KGeTe3 [P-1], Sr substituting for K, 1 in 6 by TM -> calculated widest gap near the Fermi level 0.739 eV, calculated gap between filled and empty levels 0.000 eV
InBi3Te4 [I4/mmm], (100) surface, 16.0 Å film by HSE03 (remark: doubtful) -> density of states within about 0.2 eV of the Fermi level 0.409 states/eV per atom
CuBC4N4 [P-43m, no. 215], Cl_C defect, 1 in 16 by DFT-HSE06 -> calculated widest gap near the Fermi level 2.858 eV, calculated gap between filled and empty levels 2.858 eV, net spin moment of the cell 1 μB, largest spin moment on one atom 0.551 μB
IrCu2 [P-3m1] by PET-OMat-S (machine-learned potential) -> lowest optical phonon at the zone centre (negative if imaginary) 85.25 cm⁻¹
intermetallic YAuGa6 [P4/mmm, no. 123], neutral Y_Ga defect (next to 5 Ga), 32-atom cell by DFT-r2SCAN -> mean outward shift of the defect site's first shell of neighbours 0.036 Å, largest shift of a host atom 0.962 Å
SrAsO3 [C2/m, no. 12] by LAK (remark: doubtful) -> electron effective mass 0.28 electron masses
intermetallic RuFeIr3, (001) thin film, about 10 Å thick (on the ordered crystal's own axes), with Co for the outermost Ir by DFT-PBEsol -> mean distance to the nearest neighbour 2.543 Å, height between the outermost atoms 8.082 Å, distance from a replaced site to the nearest atom of the rest of the film 2.521 Å
In5N2P3 (010) [Cm, no. 8], 5.8 Å film by optB88-vdW -> ionization energy 5.2 eV
intermetallic TiV2Ir [F-43m, no. 216], neutral Ti_V defect (next to 4 Ir and 4 V), 32-atom cell, from the pure elements by DFT-PBEsol -> formation energy -0.2 eV
vanadium hafnium niobium carbide VHfNbC3 [P3m1, no. 156] by MACE-MPA-0 (machine-learned potential) -> lowest optical phonon at the zone centre (negative if imaginary) 123.0 cm⁻¹
SnSi5C4Ge2 [Pm, no. 6], neutral Vac_Si defect (site 3 of 5), 24-atom cell by DFT (LDA) -> density of states within about 0.4 eV of the Fermi level 0.132 states/eV per atom
lanthanum palladium zinc germanide La2Pd3ZnGe4 [P-4m2, no. 115] by DFT-HSE06 -> density of states within about 0.4 eV of the Fermi level 0.330 states/eV per atom
Ga4TeSeS2 [Pm, no. 6], two-dimensional structure, 1 layer by HISS (remark: doubtful) -> ionization energy 6.1 eV
Nb2CSSe [P3m1] by TM -> density of states within about 0.2 eV of the Fermi level 0.236 states/eV per atom
FeCo3 [I4/mmm], (100) surface, 7.0 Å film by DFT-r2SCAN -> surface energy 2.5 J/m²
intermetallic SrPtCuZn [R3m, no. 160], neutral Zn_Pt defect, 32-atom cell, from the pure elements by SevenNet-l3i5 (machine-learned potential) -> formation energy 1.2 eV
lithium manganese oxide LiMnO2 [Fddd, no. 70] by PBEsol+U -> largest spin moment on one atom 3.769 μB; vs experiment: LiMnO2 (Pmmn): ordered moment = 3.69 μB (for Mn, 11 K, neutron powder diffraction)
yttrium gallium nitride YGaN2 [P3m1, no. 156], (11-20) face, 7.0 Å film by HSEsol (remark: doubtful: it includes the strain energy of another functional's geometry) -> surface energy 0.9 J/m²
LaHBr2 [P63/mmc, no. 194], two-dimensional structure, 1 layer by r2SCAN+rVV10 -> electron affinity 3.1 eV
Ba2Sc2O2Te3 [C2/m, no. 12] by DFT-r2SCAN -> density 5.324 g/cm³, mean distance to the nearest neighbour 2.418 Å, lattice constant a 14.07 Å, lattice constant b 4.241 Å, lattice constant c 9.553 Å, β of the conventional cell 121.5 °
Ga2SiSe (110) [I-42d, no. 122], 10.0 Å film by DFT-HSE06 -> ionization energy 5.4 eV
YZr3C2S2 [P3m1, no. 156] by PET-MAD-S 1.6 (machine-learned potential) (remark: without LO-TO splitting) -> highest zone-center phonon 532 cm⁻¹
calcium silicide CaSi2 [I41/amd, no. 141] by DFT-PBEsol -> density of states within about 0.4 eV of the Fermi level 0.280 states/eV per atom
tin silicide SnSi3 [P1, no. 1], neutral Vac_Si defect (site 4 of 6), 32-atom cell by DFT-r2SCAN -> calculated gap between filled and empty levels 0.000 eV
palladium gold silicide Pd2AuSi4 [R-3m, no. 166], (11-20) face, 9.7 Å film by DFT-HSE06 (remark: doubtful: it includes the strain energy of another functional's geometry) -> surface energy 0.8 J/m²
magnesium gadolinium aluminum sulfide MgGd3AlS7 [P63, no. 173] by HISS -> calculated widest gap near the Fermi level 3.783 eV, calculated gap between filled and empty levels 3.783 eV, largest spin moment on one atom 7.013 μB
intermetallic TiCo5Al4 [P4/mmm, no. 123] by DFT-PBEsol (remark: without LO-TO splitting) -> highest zone-center phonon 403 cm⁻¹
ScNaNbVO7 [P1] by DFT-r2SCAN -> calculated band gap 3.5 eV
Ba4GeTeI2 [P2/m, no. 10], Si_Ge defect, 1 in 4 by DFT-PBEsol -> substitution energy 0.5 eV
Sc8C3N [R-3m, no. 166] by HSE03 -> density of states within about 0.4 eV of the Fermi level 0.401 states/eV per atom
Cd3HgSeTe3 [P3m1, no. 156], Sb_Te defect (next to 4 Cd), 1 in 12 by BEEF-vdW -> substitution energy 1.5 eV
Y4SeS2 [R-3m], Br substituting for S, 1 in 8 by BEEF-vdW -> density of states within about 0.4 eV of the Fermi level 0.626 states/eV per atom